DFT results

Cu2SiSe3 [Cmc21], (100) surface, 11.5 Å film by r2SCAN+D4 -> ionization potential (IP) 4.96 eV
Hg3STe2(100) slab [I-4m2, tetragonal], 8.9 Å thick film by TASK -> ionization potential (IP) 5.17 eV
HfO2, slab cut parallel to the (110) plane, ca. 11 Å thick by HSE12+SOC -> ionization potential (IP) 6.93 eV
CdHgOSe [Pca21], (100) surface, 6.7 Å film by r2SCAN+rVV10 -> ionization potential (IP) 5.67 eV
Hf3Zr2S5Se5 [Cm, monoclinic], two-dimensional structure, 1L nanosheet by LDA -> ionization potential (IP) 5.98 eV
ordered NaCl0.8Br0.2(110) slab [C2/m, monoclinic], 15.1 Å thick film by r2SCAN+D4 -> ionization potential (IP) 6.61 eV
Li2S [P63/mmc], (11-20) surface, 3.9 Å film by LDA -> ionization potential (IP) 4.89 eV
In3Ga3SSe5, point defect Zn_Ga (next to 1 In, 2 S and 1 Se) in a sheet, 1 of 9 replaced by r2SCAN -> ionization potential (IP) 5.96 eV
CsNaZnS2, slab cut parallel to the (001) plane, ≈8-Å-thick layer, indices in the ordered crystal's lattice basis by vdW-DF3-opt1 -> ionization potential (IP) 4.50 eV
CaGaI3 [C2/m], (110) surface, 19.4 Å film by PBEsol -> ionization potential (IP) 5.75 eV
CaNi2O5(100) slab [Pmmn, orthorhombic], 8.9 Å thick film by HSE06 -> ionization potential (IP) 5.78 eV
ordered HgSe0.5Te0.5(010) slab [Pmn21, orthorhombic], 9.0 Å thick film by LAK -> ionization potential (IP) 5.12 eV
NaHgPS4(100) slab [I-4, tetragonal], 9.5 Å thick film by r2SCAN (remark: doubtful: the cells may differ in a second way, such as a distortion that only some of them made, so their differences needn't come from the stated change) -> ionization potential (IP) 5.90 eV
InBr2(001) slab [Pnna, orthorhombic], 10.3 Å thick film by HISS -> ionization potential (IP) 7.45 eV
BaTa2O6(110) slab [C2/m, monoclinic], 14.3 Å thick film by LDA -> ionization potential (IP) 6.69 eV
AgInGeO4 [I-4], (100) surface, 10.8 Å film by LDA -> ionization potential (IP) 7.25 eV
half-Heusler ZrNiGe(110) slab, 4.1 Å thick film by r2SCAN -> ionization potential (IP) 3.94 eV
cubic NaO3Cl(110) slab, 9.3 Å thick film by HSE06 -> ionization potential (IP) 7.53 eV
BaCaCdAs2(100) slab [Cmc21, orthorhombic], 8.8 Å thick film by HSE06 -> ionization potential (IP) 4.01 eV
ZrS2 [R-3m, rhombohedral], two-dimensional structure, 1L nanosheet by LDA -> ionization potential (IP) 6.55 eV; vs experiment: ZrS2 (P-3m1): ionisation energy 6.9 eV (single crystal, (001) face, photoemission threshold)
LaRuSbO6(11-20) slab [P312, trigonal], 7.9 Å thick film by r2SCAN -> ionization potential (IP) 5.39 eV
PdTl2Cl6 [Fm-3m], (111) surface, 11.2 Å film by MGGAC -> ionization potential (IP) 7.49 eV
V2MoO6(100) slab [P42/mnm, tetragonal], 9.3 Å thick film by HSE06 -> ionization potential (IP) 6.13 eV
HfSeTe(110) slab [F-43m, cubic], 11.0 Å thick film by MS2 -> ionization potential (IP) 5.25 eV